Simulation summary

crystal  symmetry  theory  mean atomic volume [Å³ per atom]  experiment
monoclinic ordered Bi₂Te₂.₅Se₀.₅  C2/m  r2SCAN+rVV10  35  -
monoclinic Ba₃MoO₆  P2₁/c  r2SCAN  17  -
monoclinic MnPdO₄  C2/m  r2SCAN+U+rVV10  11  -
orthorhombic ordered In₀.₅Ga₀.₅Cl₂  Pnma  r2SCAN+rVV10  28  -
V2O5  C2/m  r2SCAN+rVV10  12  volume 12.42 Å³/atom (diffraction)
tetragonal ordered Hg₀.₅Cd₀.₅S  P4̄m2  r2SCAN+rVV10  25  -
rhombohedral KCr₃(SO₄)₂(OH)₆  R3̄m  r2SCAN+U  10  -
BaCuO2(O2)  P-1  r2SCAN  15  -